DFT results

## orthorhombic Ag$_{3}$PS$_{4}$ in Pmn2$_{1}$, Bi at the S position (site 2 of 3), 1 out of 16
r2SCAN+rVV10 results
substitution energy E$_{sub}$: 2.3 eV

## cubic MgPd$_{2}$Ga in Fm$\bar{3}$m, neutral Ga vacancy, relative to the pure elements, supercell of 32 atoms
LAK results
remark: doubtful: it includes the strain energy of another functional's geometry
energy of formation: 1.5 eV

## rhombohedral IrCo in R$\bar{3}$m
PBEsol+DMFT results
maximum long-time d-shell magnetic moment in the paramagnetic phase: 0.733 μ_B
maximum instantaneous local moment of a d shell: 1.620 μ_B
ratio of the quasiparticle effective mass to the band mass: 1.883

## rhombohedral ScRh$_{4}$Ga$_{3}$ in R$\bar{3}$m, neutral Ga vacancy (14-fold site), relative to the pure elements, supercell of 32 atoms
PET-MAD-S 1.6 (machine-learned potential) results
energy of formation: 2.1 eV

## tetragonal TiNbV(110) slab in P4/nmm, 8.9 Å slab
DFT-PBEsol results
specific surface energy: 2.2 J/m²

## Fr2PdF4 in P4/mmm, Cu substituting for Pd, 1 in 4
DFT (r2SCAN) results
total spin moment per cell: 1 μ_B
maximum site-projected spin moment: 0.740 μ_B

## MgSc2Sn2 in P4/mbm
PET-MAD-S 1.6 (machine-learned potential) results
remark: without LO-TO splitting
top zone-centre optical mode: 266 1/cm

## tetragonal Al$_{3}$PAs$_{2}$(100) slab in I$\bar{4}$m2, 6.0 Å slab
HSE12 results
calculated E$_{g}$: 1.1 eV

## monoclinic Sc$_{3}$InAl$_{3}$N$_{7}$ in Cm, Zr at the Sc position (site 3 of 3), 1 out of 9
r2SCAN+rVV10 results
substitution energy E$_{sub}$: 1.4 eV

## monoclinic AgAu$_{3}$Sb in C2/c
vdW-DF-cx results
cell volume per atom: 19 Å³/atom

## tetragonal MnCo$_{5}$Zn$_{2}$(100) slab in I4/mmm, 4.0 Å slab
PBEsol+DMFT results
maximum long-time d-shell magnetic moment in the paramagnetic phase: 3.892 μ_B
maximum instantaneous local moment of a d shell: 3.979 μ_B

## tetragonal CaWO$_{4}$
DFT-PBEsol results
cell volume per atom: 13 Å³/atom
measured: volume = 13.03 Å³/atom (diffraction)

## Cs3RhF6 in R-3, Ba substituting for Cs (site 1 of 2), 1 in 9
DFT (r2SCAN) results
total spin moment per cell: 1 μ_B
maximum site-projected spin moment: 0.436 μ_B

## hexagonal Co$_{7}$Cu$_{3}$ in P$\bar{6}$m2
DFT (r2SCAN) results
density of states within about 0.4 eV of the Fermi energy: 0.682 states/eV per atom
spin polarisation near the Fermi level: -60.66 %
maximum site-projected spin moment: 1.817 μ_B

## stannite Cu$_{2}$CdSnSe$_{4}$ in I$\bar{4}$2m, Mn at the Sn position, 1 out of 4
PET-OMat-S (machine-learned potential) results
substitution energy E$_{sub}$: 0.3 eV

## orthorhombic NiTi(010) slab in Pnma, 4.1 Å slab
hybrid DFT (HSE06) results
calculated E$_{g}$: 0.0 eV
measured: bulk NiTi (austenite, Pm-3m): band gap = 0 eV (metallic, no gap)